Computed values

PBEsol run on cesium hexafluoroplatinate(IV) (P3̄m1), [11̄00]–[112̄0] shear strain: +2.25% finished: theoretical smallest direct gap = 2.721 eV
PBEsol0 run on zinc-blende SiGe (F-43m), -3.6% uniaxial strain along [001], other dimensions held finished: theoretical smallest direct gap = 3.574 eV
HSEsol run on Pb₄SnSe₂Te₃ (R3m) finished: theoretical smallest direct gap = 0.678 eV
vdW-DF-cx run on Be₃ZnSTe₃ (R3m) finished: theoretical smallest direct gap = 1.681 eV
GW (G0W0@r2SCAN) run on ordered Hf₀.₇₅Ti₀.₂₅Se₂, 2D sheet finished: theoretical smallest direct gap = 1.555 eV
GW (G0W0@r2SCAN) run on AlTiTaO₆ (P4₂nm) finished: theoretical smallest direct gap = 3.694 eV
PBEsol+D3(BJ) run on oxygen (C2/m), at 1.5 gigapascals finished: theoretical smallest direct gap = 1.131 eV
r²SCAN run on Mg₂HgZn₂S₅ (I4̄m2) finished: theoretical smallest direct gap = 1.954 eV
B1WC run on B2 strontia finished: theoretical smallest direct gap = 4.171 eV [experimental value: SrO (phase not stated): smallest direct gap = 5.79 eV (2 K, at X)]
HSE06 run on ordered Rb₀.₅Na₂.₅As (Immm), biaxial ε_∥ = +1%, (010) plane finished: theoretical smallest direct gap = 0.362 eV, energy relative to the unstrained cell = 0.781 meV/atom, mean in-plane stress, positive in tension = 0.344 GPa
GLLB-SC run on anticotunnite lithia, biaxial ε_∥ = -3%, (100) plane finished: theoretical smallest direct gap = 10.19 eV
OFR2 run on orthorhombic antiperovskite Sr₃SiO, biaxial ε_∥ = +2.4%, (001) plane finished: theoretical smallest direct gap = 0.526 eV [experimental value: unstrained Sr3SiO (Pnma): band gap = 0.84 eV (powder, diffuse reflectance)]
WC run on BaGa2B2O7 (Cmcm), -4.5% biaxial strain in the (001) plane finished: theoretical smallest direct gap = 4.218 eV
QSGW run on carbon oxysulfide (R3m), at 0.5 gigapascals finished: theoretical smallest direct gap = 9.509 eV
MVS run on Ag2BiGaS4 (I-42m), on the lattice of Ag2InGaS4 finished: theoretical smallest direct gap = 1.776 eV
TASK run on Rb₃CoH₆ (Fm3̄m) finished: theoretical smallest direct gap = 2.964 eV